Calculated properties

Formula & Symmetry & Case & Functional & Remark & Result & experimental value \\
\hline
SiO$_2$ & P3$_1$21 & - & DFT-LDA & - & min. optical phonon freq. at Γ (imag. as negative) 127.6 cm-1; average electronic part of the relative permittivity 2.529; directionally averaged long-wavelength refractive index 1.590; refractive index difference n$_e$ − n$_o$ 0.011 & electronic permittivity 2.4 (α-quartz), refractive index 1.55 (quartz, visible range), size of the birefringence 0.009 (quartz, approximate value) \\
Mg$_2$AsCl & R3m & - & PET-OMat-S+D3(BJ) (machine-learned potential) & - & average volume per atom 25 A^3/atom & - \\
TiSnPb$_2$O$_6$ & Imm2 & - & GGA-PBE & - & formation energy from the elements -1.8 eV atom⁻¹ & - \\
MoP & P6$_3$/mmc & uniaxial strain ε = +1.5% along [1$\bar{1}$00] & GGA-PBE & - & average volume per atom 15 A^3/atom & unstrained MoP (P-6m2): volume 14.35 Å³/atom (diffraction) \\
Ge4SSe7 & C2 & +1.5% biaxial strain in the (010) plane & r2SCAN meta-GGA & - & E$_{strained}$ − E$_{unstrained}$ 2.030 meV atom⁻¹; average in-plane stress (σ$_{xx}$ + σ$_{yy}$)/2 (tensile > 0) 0.757 GPa & - \\
ZnCu$_2$Zr$_3$ & Fd$\bar{3}$m & at a pressure of 3 GPa & DFT-LDA & - & DOS within ~0.4 eV of E$_F$ 0.969 states/eV per atom & - \\
ordered HTa$_{0.5}$Nb$_{0.5}$O$_3$ & C2/c & - & MACE-MPA-0 (machine-learned potential) & - & formation energy from the elements -2.3 eV atom⁻¹ & - \\
Si$_3$As$_4$ & Fd$\bar{3}$m & - & GGA-PBE & doubtful: it includes the strain energy of another functional's geometry & formation energy from the elements 0.2 eV atom⁻¹ & - \\
ZrSiO4 & Imm2 & on the lattice of GeSiO4 & GGA-PBE & - & electron effective mass 0.71 m_e & - \\
orthorhombic SnPd & - & - & DFT-LDA & - & DOS within ~0.2 eV of E$_F$ 0.260 states/eV per atom & - \\
NiCo$_5$HfGe$_6$ & Cmm2 & - & SevenNet-l3i5 (machine-learned potential) & without LO-TO splitting & highest-frequency Γ mode without LO–TO splitting 325 cm-1 & - \\
ω-Zr & P6/mmm & - & r2SCAN meta-GGA & - & a-axis lattice constant 5.038 Å; length of lattice vector c 3.159 Å; volumetric mass density 6.546 g/cm3; average nearest-neighbour interatomic distance 2.992 Å; smallest separation between any zirconium atom and another atom 2.908 Å & a = 5.036, c = 3.109 Å (ω (hexagonal), metastable after pressure release), density 6.59 g/cm³ (ω) \\